Computed values

According to PBE+D3(BJ), MgCdPI [No. 156] (-1% biaxial strain in the (0001) plane) has a computed band gap of 0.45 eV.
At the PBEsol level, NaIF$_2$ [No. 166] shows an energy of formation of -1.73 eV/atom.
According to optB88-vdW, monoclinic TaTe$_2$ [No. 12] has a computed band gap of 0.00 eV. Experiment gives it a band gap of 0 eV (metallic, no gap).
At the PBEsol level, Pt$_3$B [No. 62] shows a volume of 13.0 Å³/atom.
At the r2SCAN level, FeCo$_2$Si [No. 225] (remark: doubtful) shows a density of states within about 0.2 eV of the Fermi level of 0.203 states/eV per atom and a spin polarisation near the Fermi level of 38.06 %.
At the PBE0 level, Ag$_2$In$_2$SeS$_3$ [No. 5] shows a computed smallest direct gap of 1.985 eV.
According to MACE-MPA-0 (machine-learned potential), Cd4ZnTe5 [Cm] (-0.5% biaxial strain in the (001) plane) has an energy relative to the unstrained cell of 0.252 meV/atom and a mean in-plane stress, positive in tension of -0.230 GPa.
At the WC level, TiNbMoSi$_6$ [No. 3] shows a density of states within about 0.2 eV of the Fermi level of 0.337 states/eV per atom.
At the PET-MAD-S 1.6 (machine-learned potential) level, B$_2$NP [No. 156] (+1% biaxial strain in the (11-20) plane) shows a volume of 8.9 Å³/atom.
At the PET-OMat-S (machine-learned potential) level, K2MoCl3Br3 [R3m] (-1.5% uniaxial strain along [0001]) shows a volume of 30.8 Å³/atom.
According to CHGNet 0.3.0 (machine-learned potential), Rb$_2$GeSe$_3$ [No. 12] (-1.6% uniaxial strain along [001]) has an energy relative to the unstrained cell of 0.209 meV/atom and a uniaxial stress, positive in tension of -0.114 GPa.
At the PBEsol level, Ba$_2$CoB$_6$O$_{12}$ [No. 148] shows a net moment of 0.14 μB/atom.
At the PBEsol level, Co$_5$Pd$_3$ [No. 6] shows a shortest distance from Pd to its first shell of neighbours of 2.524 Å and a longest distance from Pd to its first shell of neighbours of 2.795 Å.
At the HSE06 level, a sheet of ZrSSe (remark: doubtful) shows an ionization energy of 6.17 eV.
According to Tersoff (force field), SiGe [P-6m2] (+0.8% uniaxial strain along [11-20]) has an energy relative to the unstrained cell of 0.606 meV/atom and a uniaxial stress, positive in tension of 1.143 GPa.
According to PBEsol, Al$_6$P$_5$As [No. 8] has a volume of 20.9 Å³/atom.
At the PBEsol level, InCuO [Cmme] shows a density of states within about 0.4 eV of the Fermi level of 0.156 states/eV per atom.
At the PET-MAD-S 1.6 (machine-learned potential) level, SnGeSi$_4$ [No. 156] shows a shear modulus (Hill average) of 42.01 GPa, a Young's modulus (Hill average) of 105.8 GPa, an elastic constant C11 of 132.9 GPa, an elastic constant C12 of 45.42 GPa, an elastic constant C13 of 37.63 GPa and an elastic constant C33 of 153.6 GPa.
According to r2SCAN, LiInO$_2$ [No. 123] (started as P4/mmm) has a volume of 10.2 Å³/atom.
At the SCAN level, Ba2HfZrO6 [P4/mmm] (-0.8% biaxial strain in the (110) plane) (remark: doubtful) shows a hole mass (harmonic mean over directions) of 1.261 m_e.
According to PBE, α-Fe (started as bcc) has a net moment of 2.17 μB/atom. In experiments on it, the saturation moment per atom is 2.22 μB (bulk).
According to HSE06@PBE, La$_3$LuO$_4$Cl$_4$ [No. 107] has a computed smallest direct gap of 6.557 eV.
At the r2SCAN+D3(BJ) level, CdZn$_5$SeTe$_5$ [No. 156] shows a hole mass (harmonic mean over directions) of 0.343 m_e.
At the PBEsol+D3 level, Rb$_2$SiF$_6$ [No. 225] (remark: doubtful) shows a hole mass (harmonic mean over directions) of 7.090 m_e.
At the r2SCAN level, Cs$_2$Li$_3$MnO$_4$ [No. 72] shows a net moment of 0.00 μB/atom.
According to PBEsol, La$_2$ZrTiO$_7$ [No. 36] (+1% uniaxial strain along [100]) has an energy relative to the unstrained cell of 0.448 meV/atom and a uniaxial stress, positive in tension of 1.826 GPa.
At the r2SCAN level, Ba$_2$H$_6$CoO$_6$ [No. 14] (+2.4% biaxial strain in the (010) plane) shows a largest spin moment on one atom of 2.539 μB.
At the PET-OMAD-S+D3(BJ) (machine-learned potential) level, SiPBr [No. 46] (+2% uniaxial strain along [001]) shows a volume of 24.2 Å³/atom.
At the LDA level, ZrTiSi$_4$ [No. 22] shows a volume of 14.8 Å³/atom.
At the LDA level, BaSrSi4 [P2/m] (+1.5% biaxial strain in the (010) plane, other dimensions held) shows a density of states within about 0.2 eV of the Fermi level of 0.257 states/eV per atom, an energy relative to the unstrained cell of 4.403 meV/atom and a mean in-plane stress, positive in tension of 1.963 GPa.
According to PBE+U, EuZnSe$_2$ [No. 62] has an energy of formation of -1.52 eV/atom.
According to LDA, NaLiSi$_2$ [No. 44] (remark: doubtful: it includes the strain energy of another functional's geometry) has an energy of formation of 0.30 eV/atom.